Calculated properties

Q: What does PET-OMat-S (machine-learned potential) give for a neutral Co$_{\mathrm{Si}}$ center in CaF2-type CoSi$_{2}$ (24-atom supercell, Co-rich conditions)?
A: The E$_{f}$ is 0.2 eV.

Task: estimate the WC result for C14 TaCo$_{2}$.
Answer: density of states within about 0.4 eV of the Fermi energy 1.391 states/eV per atom

Task: estimate the PBEsol result for the (100) surface of Li3AgCl3Br in I4mm (10.3 Å film) (remark: doubtful: it includes the strain energy of another functional's geometry).
Answer: surface energy σ 0.2 J/m^2

Task: estimate the PBEsol result for a (100)-oriented orthorhombic In$_{4}$GaSb$_{5}$ surface in Imm2 (4.6 Å thin film).
Answer: calculated direct gap E$_{g}$,dir 1.184 eV
In experiments on bulk Ga0.2In0.8Sb (alloy, F-43m), the band gap is 0.23 eV (polycrystal, 300 K, electrical and optical).

Task: estimate the MACE-MPA-0 (machine-learned potential) result for ZrTiN2O in Cc.
Answer: bulk elastic modulus 170 GPa

Task: estimate the MACE-MPA-0+D3(BJ) (machine-learned potential) result for a (001)-oriented monoclinic YNbO$_{4}$ surface in P2$_{1}$ (5.3 Å thin film).
Answer: surface energy σ 2.2 J/m^2

Task: estimate the PBEsol result for orthorhombic MnCoB$_{4}$ in Pmm2.
Answer: lattice parameter a 2.811 Å, b 4.344 Å, unit-cell parameter c 3.749 Å, D$_{calc}$ 5.698 g/cm3, mean nearest-neighbour (NN) spacing 1.878 Å and shortest interatomic distance 1.786 Å

Task: estimate the PBE result for a sheet of WMoO6 in Pmn21 (1 layer) (remark: doubtful).
Answer: VBM depth below vacuum 8.1 eV

Q: What does PBEsol give for a (010)-oriented monoclinic CdZnSe$_{2}$ surface in Cm (4.1 Å thin film)?
A: The mean nearest-neighbour (NN) spacing is 2.422 Å, the film thickness t from the outermost nuclear positions is 2.978 Å and the shortest interatomic distance is 2.365 Å.

Task: estimate the PET-MAD-S 1.6+D3(BJ) (machine-learned potential) result for a neutral S vacancy in HfSSe in P3m1 (under +1% of biaxial strain in the (0001) plane, 27-atom cell, from the pure elements).
Answer: E$_{f}$ 4.0 eV

Q: What does PBE give for a (10$\bar{1}$0)-oriented rhombohedral WTiC$_{2}$ surface in R$\bar{3}$m (3.5 Å thin film)?
A: The mean nearest-neighbour (NN) spacing is 2.050 Å, the film thickness t from the outermost nuclear positions is 2.556 Å and the shortest interatomic distance is 2.008 Å.

Task: estimate the PBE result for a Pb$_{\mathrm{Bi}}$ center in rhombohedral BiRuO$_{3}$ in R3c (1 in every 6 substituted) (remark: doubtful: it includes the strain energy of another functional's geometry).
Answer: substitutional energy -0.5 eV

Task: estimate the PBE+D4 result for a 2D sheet of monoclinic AlBr$_{3}$ in C2/m (thickness 1 layer).
Answer: VBM depth below vacuum 7.0 eV

Task: estimate the SevenNet-l3i5 (machine-learned potential) result for tetragonal CrSi$_{2}$ in I4/mmm.
Answer: atomic volume 12 A^3/atom
In experiments on CrSi2 (P6422), the volume is 12.02 Å³/atom (diffraction).

Q: What does PBEsol give for rhombohedral ScZnInO$_{4}$ in R3m?
A: The lattice parameter a is 3.395 Å, the unit-cell parameter c is 26.38 Å, the D$_{calc}$ is 5.471 g/cm3, the mean nearest-neighbour (NN) spacing is 2.025 Å and the shortest interatomic distance is 1.960 Å.

Task: estimate the PBE0@PBE result for a 2D sheet of rhombohedral InSe in R3m (number of layers: 2).
Answer: calculated direct gap E$_{g}$,dir 2.359 eV
Experimentally, bulk InSe (rhombohedral, R3m) has a smallest direct gap of 1.35 eV.

Q: What does rev-vdW-DF2 give for a 2D sheet of trigonal PbSnSe$_{3}$ in P3m1 (thickness 1 layer)?
A: The density of states within about 0.2 eV of the Fermi energy is 0.354 states/eV per atom.

Q: What does HSE06@PBE give for a 2D sheet of CdI2-type HfS$_{2}$ (number of layers: 5)?
A: The E$_{vac}$ − E$_{CBM}$ is 4.9 eV.

Task: estimate the LDA result for a (001)-oriented orthorhombic BaCO$_{3}$ surface in Pnma (8.9 Å thin film).
Answer: VBM depth below vacuum 4.4 eV

Task: estimate the PBE result for a (100)-oriented tetragonal WGeSi surface in I4mm (9.9 Å thin film).
Answer: surface energy σ 2.2 J/m^2

Task: estimate the LDA result for a neutral N interstitial in Ga2AlN3 in P3m1 (36-atom cell, from the pure elements) (remark: doubtful: it includes the strain energy of another functional's geometry).
Answer: E$_{f}$ 3.0 eV

Q: What does r2SCAN give for a neutral In$_{\mathrm{Ga}}$ center (next to 4 P) in orthorhombic In$_{2}$Ga$_{4}$P$_{3}$Sb$_{3}$ in Pmm2 (24 atoms per supercell)?
A: The density of states within about 0.4 eV of the Fermi energy is 0.024 states/eV per atom.

Q: What does SevenNet-l3i5 (machine-learned potential) give for monoclinic Sb$_{4}$S$_{3}$Te$_{3}$ in C2/m?
A: The atomic volume is 31 A^3/atom.

Task: estimate the PBEsol result for SnCdTe2 in R-3m.
Answer: lattice parameter a 4.365 Å and unit-cell parameter c 21.05 Å

Q: What does PBEsol give for a (0001)-oriented rhombohedral Bi surface (7.7 Å thin film)?
A: The workfunction is 4.2 eV.
In experiments on Bi (R-3m), the work function is 4.4 eV (average over several experimental determinations).

Task: estimate the PBEsol result for monoclinic HfSnS$_{2}$Se$_{2}$ in Cm.
Answer: lattice parameter a 12.82 Å, b 7.473 Å, unit-cell parameter c 7.332 Å and lattice angle β of the conventional cell 123.8 °

Task: estimate the PBEsol result for a (11$\bar{2}$0)-oriented rhombohedral Mg$_{3}$ZnS$_{4}$ surface in R$\bar{3}$m (7.3 Å thin film).
Answer: VBM depth below vacuum 5.3 eV

Q: What does PBE give for a Te$_{\mathrm{Cl}}$ center (next to 4 Br, 2 Cl, 4 Cs and 4 Rb) in orthorhombic Cs$_{2}$Rb$_{2}$Cl$_{3}$Br in Pmm2 (+0.8% equibiaxial strain parallel to (100), a {110} plane of the underlying tetragonal lattice, Te doping level 16.7%) (remark: doubtful)?
A: The maximum local spin moment is 0.658 Bohr magnetons.

Task: estimate the r2SCAN result for Bi substituting for Sn in Si2GeSn in P-4m2 (under +2% of biaxial strain in the (001) plane, 1 in 8) (remark: doubtful: it includes the strain energy of another functional's geometry).
Answer: substitutional energy 1.2 eV

Task: estimate the r2SCAN+D3(BJ) result for α-CaH$_{2}$.
Answer: calculated direct gap E$_{g}$,dir 4.258 eV

Q: What does PBE give for tetragonal HgCdTe$_{2}$ in P$\bar{4}$m2?
A: The lattice parameter a is 4.684 Å, the unit-cell parameter c is 6.620 Å, the D$_{calc}$ is 6.496 g/cm3, the mean nearest-neighbour (NN) spacing is 2.863 Å and the average nearest-neighbor distance around Cd (CN = 4) is 2.859 Å.

Q: What does HSE06@PBE give for tetragonal HfO$_{2}$?
A: The calculated E$_{g}$ is 6.4 eV.
Measurements on HfO2 (amorphous) find a band gap of 5.7 eV (electron energy loss spectroscopy).